* Ga2BiPO8 in Cmmm: DFT (PBEsol) (remark: doubtful: differences from other cells or methods may come from unequal k-meshes, smearings or other settings; without LO-TO splitting) highest optical phonon frequency at Γ 783 cm-1
* Pb4Cd2Se5Te in P-3m1: PET-MAD-S 1.6 (machine-learned potential) c44 25.95 GPa, ν_VRH 0.321, isotropic aggregate VP 3.155 km s⁻¹, isotropic aggregate VS 1.619 km s⁻¹, Debye temperature from elastic constants 177.4 K
* La4Se3SCl4 in Pm, biaxial ε∥ = +1.2%, (001) plane: DFT (PBEsol) E_strain 2.544 meV per atom, mean in-plane normal stress in the tension-positive convention 1.396 GPa
* PdNiIn2 in Fm-3m: MACE-MPA-0 (machine-learned potential) bulk modulus K 116 GPa
* HSbS2 in C2/m: rVV10 minimum optical phonon frequency ω_min at the Γ point (imaginary modes negative) -26.62 cm-1
* BeCd4Se5 in R3m: TM (remark: doubtful: it includes the strain energy of another functional's geometry) formation energy -0.5 eV per atom
* WPt2 in I4/mmm: DFT-LDA average DOS within approximately ±0.2 eV of the Fermi level 0.549 states/eV per atom
* LuInN2 in I41/amd: DFT-LDA (remark: without LO-TO splitting) highest optical phonon frequency at Γ 515 cm-1
* ordered ZnSiSb0.5As1.5 in C2: r2SCAN meta-GGA hole eff. mass (directional harmonic avg.) 0.163 m_e, maximum zone-centre phonon frequency ω_max of the modelled cell 382.6 cm-1, mixing energy relative to ZnSiAs2 and ZnSiSb2 in the I-42d structure 20.86 meV per atom
* RhNi2Sn in P4/mmm: HSE06 hybrid DFT average DOS within approximately ±0.2 eV of the Fermi level 0.254 states/eV per atom, spin polarization ratio near the Fermi energy -34.73 %, maximum site-projected spin moment 0.684 Bohr magnetons
* Zn2SnSe4 in I-42m: HSE06 hybrid DFT lattice parameter along the a axis 5.729 angstrom, c-axis length 11.20 angstrom, theoretical density 5.109 g cm⁻³, average nearest-neighbour interatomic distance 2.489 angstrom, average distance d_avg from Se to the 3 nearest atoms 2.502 angstrom
* MgB2GeO6 in R-3, (11-20) biaxial strain, ε∥ = +4.5%, ε⊥ = 0: HSE06 hybrid DFT calculated lowest direct bandgap 5.911 eV
* ScAlO3 in P21/m, biaxial ε∥ = +1.5%, (100) plane: HSE06+BSE binding energy of the lowest Q = 0 exciton 1.361 eV, energy of the first bright exciton 5.524 eV, BSE refractive index at 589 nm 1.930
* ZnCd3As4P4 in P1: HSE06 hybrid DFT maximum zone-centre phonon frequency ω_max of the modelled cell 383.6 cm-1, mixing energy relative to CdAsP and ZnAsP in the I212121 structure 5.509 meV per atom
* CuPtF6 in R-3, uniaxial [0001] strain of +2%: MS1 magnetic moment per atom 0.1 μB/atom
* Ca3LaFe4C4 in I4mm: r2SCAN meta-GGA average DOS within approximately ±0.4 eV of the Fermi level 0.713 states/eV per atom, maximum zone-centre phonon frequency ω_max of the modelled cell 632.9 cm-1, mixing energy relative to CaFeC and LaFeC in the P4/nmm structure 7.751 meV per atom
* Ni2AuSn2 in P3m1, at 3 GPa: PET-OMat-S (machine-learned potential) (remark: without LO-TO splitting) highest optical phonon frequency at Γ 236 cm-1
* Ag4AuSn in C2, -3.6% uniaxial strain along [001]: r2SCAN+SOC (remark: doubtful) E_strain 5.187 meV per atom
* BaMnAs in P4/nmm: r2SCAN meta-GGA (remark: doubtful: it relaxed to a cell whose proportions differ from the given one's by over 8%) average DOS within approximately ±0.2 eV of the Fermi level 0.283 states/eV per atom, spin polarization ratio near the Fermi energy -60.31 %, Hill-averaged shear modulus GH 15.49 GPa, Hill-averaged Young's modulus 38.70 GPa, c11 81.11 GPa, c12 15.03 GPa
* Y2NiN2 in I4/mmm: DFT (PBEsol) minimum optical phonon frequency ω_min at the Γ point (imaginary modes negative) 155.6 cm-1
* Ti4N in Cmmm: MS-PBEl average DOS within approximately ±0.2 eV of the Fermi level 0.604 states/eV per atom
* Zn2Ge2Bi3As in C2: r2SCAN meta-GGA theoretical density 6.982 g cm⁻³, average nearest-neighbour interatomic distance 2.558 angstrom, lattice parameter along the a axis 13.61 angstrom, b lattice parameter 6.202 angstrom, c-axis length 6.124 angstrom, lattice angle β of the conventional cell 115.9 deg
* Cu6Ga2N in Fm-3m: DFT (PBEsol) (remark: doubtful: two programs disagree under PBEsol; without LO-TO splitting) highest optical phonon frequency at Γ 470 cm-1
* SnPbSi2Se6 in P312: HISS calculated lowest direct bandgap 1.474 eV
* TiPtS3Te in P3m1: r2SCAN-L (remark: doubtful: it includes the strain energy of another functional's geometry) formation energy -0.8 eV per atom
* HfNbSiN in R3m: DFT (PBEsol) minimum optical phonon frequency ω_min at the Γ point (imaginary modes negative) 130.7 cm-1
* RbCdCl3 in P63/mmc: r2SCAN+SOC volume per atom 29 Å^3/atom; vs expt.: RbCdCl3 (Pnma): volume = 26.90 Å³/atom (diffraction)
* Ti2Ag in I4/mmm: SevenNet-l3i5 (machine-learned potential) minimum optical phonon frequency ω_min at the Γ point (imaginary modes negative) 106.2 cm-1
* LuNi2Si2 in I4/mmm: DFT (PBEsol) theoretical density 8.221 g cm⁻³, average nearest-neighbour interatomic distance 2.406 angstrom, lattice parameter along the a axis 3.865 angstrom, c-axis length 9.427 angstrom, mean bond length between the Ni site and its 8 nearest neighbours 2.498 angstrom
* Zr2AgAuZn2 in P-6m2, at 2.5 GPa: r2SCAN meta-GGA (remark: without LO-TO splitting) highest optical phonon frequency at Γ 232 cm-1
* ordered TiS0.25Te1.75 in P3m1: HISS+SOC calculated energy gap 0.4 eV
* TiWS2Te2 in P-6m2, uniaxial [11-20] strain of +2%: optPBE-vdW (remark: doubtful: the cells may be in different spin or electronic states, so their differences needn't come from the stated change) magnetic moment per atom 0.0 μB/atom